First-principles data

DFT (PBEsol) run on Ta3BrCl7, sheet (remark: doubtful) finished: electron work function = 4.1 eV
rev-vdW-DF2 run on (100) WMo5 surface (#12), 7.7 Å film finished: electron work function = 4.5 eV
WC run on Zr5CN4 (C2/m), (100) surface, 4.7 Å film finished: electron work function = 3.4 eV
DFT (PBEsol) run on HfSeTe, point defect Nb_Hf in a sheet, 8.33% Nb (remark: doubtful) finished: electron work function = 4.9 eV
DFT (PBEsol) run on (001) MnP-type nickel monosilicide surface (#62), 11.0 Å film finished: electron work function = 4.5 eV [experimental value: NiSi (Pnma): work function 4.82 eV]
DFT (PBE) run on (11-20) AgCuAl3 surface (#156), 8.4 Å film finished: electron work function = 4.3 eV
DFT (LDA) run on (0001) Al2Cu surface (#164), 18.7 Å film finished: electron work function = 4.4 eV
DFT (PBE) run on cobalt, (110) film, about 9 Å thick, with Pd for the outermost Co finished: electron work function = 4.7 eV
DFT (LDA) run on carbon, sheet finished: electron work function = 4.4 eV
DFT (r2SCAN) run on (100) CoNiSi4 surface (#59), 7.5 Å film finished: electron work function = 5.1 eV
DFT (PBE) run on (001) Sc2AlN3 surface (#71), 4.6 Å film finished: electron work function = 3.2 eV
RPBE run on (001) SrAg2Hg surface (#63), 11.3 Å film finished: electron work function = 2.9 eV
DFT (PBEsol) run on vanadium disilicide, (0001) film, about 8 Å thick, with Ta for the outermost V finished: electron work function = 3.9 eV
DFT (PBE) run on PtNiGe2, (010) film, about 11 Å thick (on the ordered crystal's own axes) finished: electron work function = 4.6 eV
DFT (PBE) run on (110) AuIn4 surface (#68), 11.4 Å film finished: electron work function = 4.0 eV
DFT (PBE) run on (11-20) TiNbCN surface (#160), 4.6 Å film finished: electron work function = 3.8 eV
DFT (PBE) run on Cs2ZrPAs (Immm), (100) surface, 10.4 Å film finished: electron work function = 2.8 eV
DFT (r2SCAN) run on (100) V2RhCoGe2 surface (#31), 7.4 Å film finished: electron work function = 4.7 eV
DFT (r2SCAN) run on (110) TiVGe4 surface (#22), 6.4 Å film finished: electron work function = 4.5 eV
DFT (PBE) run on (100) Ti4CN surface (#65), 10.6 Å film finished: electron work function = 3.6 eV
PBE+SOC run on (001) rock-salt yttrium monosulfide surface (#225), 8.3 Å film finished: electron work function = 2.4 eV
rev-vdW-DF2 run on (11-20) hexagonal close-packed rhodium surface, 6.8 Å film finished: electron work function = 4.5 eV [experimental value: Rh (Fm-3m): work function 4.65 eV]
DFT (PBEsol) run on (110) HfTiGe2Si2 surface (#22), 4.3 Å film finished: electron work function = 3.7 eV
revPBE run on Bi3SbSe3Te3, point defect Br_Se (next to 3 Bi) in a sheet, 1 in 6 (remark: doubtful) finished: electron work function = 4.2 eV
DFT (PBEsol) run on (010) BaIn2Al2 surface (#44), 7.1 Å film finished: electron work function = 3.7 eV
DFT (PBEsol) run on (100) AgCuIn4 surface (#97), 10.2 Å film finished: electron work function = 4.0 eV
DFT (PBEsol) run on W6C5 (C2/m), (110) surface, 13.1 Å film finished: electron work function = 4.4 eV
DFT (PBE) run on TaW (Cmmm), (010) surface, 6.9 Å film finished: electron work function = 4.8 eV
PBE+D3(BJ) run on 2H-tantalum disulfide, sheet, 1 layer finished: electron work function = 5.9 eV [experimental value: TaS2 (P63/mmc): work function 5.6 eV]
DFT (LDA) run on YCl (R-3m), sheet, 3 layers finished: electron work function = 5.0 eV
DFT (r2SCAN) run on tetragonal WSi2 (I4/mmm), (001) surface, 15.6 Å film finished: electron work function = 4.6 eV [experimental value: WSi2 (I4/mmm): work function 4.62 eV]
DFT (PBE) run on (001) nickel monoboride surface (#63), 8.9 Å film finished: electron work function = 5.2 eV